DFT results

Crystal & Space group & Case & Functional & Result & lab value \\
\hline
Rh$_2$Te$_3$ & R$\bar{3}$c, rhombohedral & - & DFT (r2SCAN) & E$_f$ -0.43 eV/atom & - \\
Li$_2$ZnGeTe$_4$ & I$\bar{4}$, tetragonal & - & DFT (r2SCAN) & theoretical band gap 1.29 eV & - \\
Ba$_2$CrN$_3$ & P$\bar{1}$, triclinic & - & r2SCAN+rVV10 & magnetic moment 0.00 Bohr magnetons per atom & - \\
HfMoRe & Imma & - & DFT (r2SCAN) & E$_f$ -0.31 eV/atom & - \\
NaPaKr2Cl6 & Fm-3m & - & r2SCAN+rVV10 & magnetic moment 0.00 Bohr magnetons per atom & - \\
HfAu$_3$ & Pmmn, orthorhombic & - & DFT (r2SCAN) & cell volume per atom 17.9 Å3/atom & - \\
half-Heusler MgNiSb & - & wavelength: 555, thickness: 10 & PBEsol, from the optical spectrum & intraband plasma frequency 5.90 eV & - \\
YbTiN$_2$ & R$\bar{3}$m, rhombohedral & - & DFT (PBEsol) & energy to promote an f electron to empty band states (Hubbard-I limit) 5.4 eV & - \\
Ca$_3$SbAs & R$\bar{3}$, rhombohedral & - & G0W0 with spin-orbit coupling & theoretical band gap 2.14 eV & - \\
Ta$_2$O$_3$F$_4$ & P4/m, tetragonal & - & the Bethe-Salpeter equation (on r2SCAN's bands) & BSE binding energy of the lowest singlet exciton 1.666 eV; energy offset ΔE of the lowest optically bright exciton from the lowest singlet state 312 meV; offset above S$_1$ of the lowest singlet exciton that is not optically dark 4 meV; total oscillator strength density of the lowest-lying bright exciton 1.89 per nm³; oscillator strength of the first bright exciton along its strongest polarization direction 5.7 per nm³; energy of the lowest singlet exciton relative to the lowest triplet 19.3 meV & - \\
3R-AgScO$_2$ & - & - & HSE06+D3 & theoretical band gap 3.58 eV & optical gap 3.8 eV (powder, diffuse reflectance) \\
Li$_4$Se & I4$_1$/amd, tetragonal & - & DFT (r2SCAN) & density ρ 1.73 g/cm³; energy relative to competing phases 117 meV atom⁻¹; E$_{coh}$ 2.51 eV/atom; N(E$_F$) 0.14 per eV per atom & - \\
ZrNbB2P & P3m1 & - & DFT (r2SCAN) & cell volume per atom 12.5 Å3/atom & - \\
Y$_2$Ir$_2$C & Pmmm, orthorhombic & - & r2SCAN+rVV10 & magnetic moment 0.00 Bohr magnetons per atom & - \\
Ra$_4$PtSe$_3$ & Pm$\bar{3}$m, cubic & - & r2SCAN+rVV10 & low-frequency dielectric constant 14.5 & - \\
YSc$_2$Te$_3$ & P6$_3$/mmc, hexagonal & - & DFT (r2SCAN) & largest atom-resolved magnetic moment 0.18 Bohr magnetons; net magnetization 0.04 T; unsigned degree of spin polarisation at E$_F$ 11 %; energy of the lowest non-ferromagnetic order relative to the ferromagnetic state 11.1 meV per magnetic atom & - \\